Computed values

Calculations on the neutral V_I defect (site 1 of 4) in iodine [C2] (24-atom simulation cell) with rVV10 yield a net spin moment of the cell of 0.995 μB and a largest spin moment on one atom of 0.150 μB.

Calculations on IrPt2S6 [C2/m] with rev-vdW-DF2 yield a volume of 19.3 Å³/atom.

With DFT (PBEsol), we obtain for the I_Se defect in selenium [Pm-3m] (sublattice concentration 1/32) a density of states within about 0.4 eV of the Fermi level of 0.515 states/eV per atom.

With DFT (LDA), we obtain for the calcium hexafluorotitanate (0 0 1) surface [Fm-3m] (16.5 Å thick film) an electron affinity of 4.69 eV.

Calculations on a two-dimensional crystal of TiSn4S5Se5 [Cm] (1 ML) with r2SCAN+D3(BJ) yield a theoretical smallest direct gap of 0.894 eV.

With DFT (r2SCAN), we obtain for a neutral Al vacancy (next to 10 Al and 2 Ni) in NiAl8 [I4/mmm] (27-atom cell) (remark: doubtful) a density of states within about 0.4 eV of the Fermi level of 0.437 states/eV per atom.

Calculations on the (010) surface of TiWNi2Si2 [P21/m] (9.0 Å film) with HISS yield a density of states within about 0.2 eV of the Fermi level of 0.351 states/eV per atom.

Calculations on the Pd5Au2Zn2 (0 1 0) surface [C2/m] (7.9 Å thick film) with DFT (r2SCAN) (remark: doubtful) yield a density of states within about 0.2 eV of the Fermi level of 0.364 states/eV per atom.

With hybrid DFT (HSE06), we obtain for the In2GaP2Sb (1 0 0) surface [I-4m2] (6.3 Å thick film) an electron affinity of 4.52 eV.

Calculations on the neutral V_B defect in YNi5B2 [Immm] (32-atom simulation cell) with hybrid DFT (HSE06) yield a density of states within about 0.4 eV of the Fermi level of 0.379 states/eV per atom.

Calculations on Mg6ZnAl [P-6m2] with DFT (LDA) yield a density of states within about 0.4 eV of the Fermi level of 0.373 states/eV per atom.

With PBEsol+D3(BJ), we obtain for the SrMgH4 (0 1 0) surface [Cmc21] (19.9 Å thick film) an ionization energy of 4.71 eV.

With GFN1-xTB (tight binding), we obtain for Ge6SiC [R3m] a density of states within about 0.4 eV of the Fermi level of 0.159 states/eV per atom.

With DFT (r2SCAN), we obtain for a two-dimensional crystal of Zr6S3Se8Cl (near configuration) (remark: doubtful) an interaction energy of the pair (negative for attraction) of 0.210 eV.

With hybrid DFT (HSE06), we obtain for MnFeGe [Pmmn] (remark: doubtful: it includes the strain energy of another functional's geometry) an energy of formation of -0.05 eV/atom.

Calculations on the Ag_V defect in spinel Mg2VO4 (sublattice concentration 1/4) with DFT (PBEsol) yield a substitution energy of 5.82 eV.

With r2SCAN+SOC, we obtain for Ir substituting for Pt in L10 CoPt [P4/mmm] (12.5% Ir) a density of states within about 0.4 eV of the Fermi level of 0.888 states/eV per atom, a net spin moment of the cell of 19.54 μB, a largest spin moment on one atom of 2.103 μB and a largest orbital moment on one atom, in size of 0.095 μB.

With r2SCAN+rVV10, we obtain for the L21 Ni2CuSb (1 1 0) surface (6.3 Å thick film) a density of states within about 0.2 eV of the Fermi level of 0.572 states/eV per atom.

With TASK, we obtain for the KNa2P (1 0 0) surface [Pmmn] (9.8 Å thick film) an ionization energy of 2.71 eV.

Measurements on bulk Sr2YTaO6 (P21/c) find an optical gap of 4.7 eV (at room temperature, from the onset of optical absorption). With r2SCAN+D3(BJ)-ATM, we obtain for the strontium yttrium tantalate (0 1 0) surface [P21/c] (11.7 Å thick film) a theoretical smallest direct gap of 4.003 eV.

Calculations on the (010) surface of Pb2HgS3 [C2/m] (14.8 Å film) with mTASK yield an electron affinity of 3.53 eV.

Calculations on the Co2ZnSi (1 1 0) surface [P4/mmm] (11.4 Å thick film) with hybrid DFT (HSE06) yield a work function of 4.68 eV.

With DFT (LDA), we obtain for BaMgIn3 [I-4m2] a density of states within about 0.4 eV of the Fermi level of 0.349 states/eV per atom.

With DFT (LDA), we obtain for the (0001) surface of Mg4In3 [P63/m] (7.9 Å film) (remark: doubtful) a density of states within about 0.2 eV of the Fermi level of 0.408 states/eV per atom.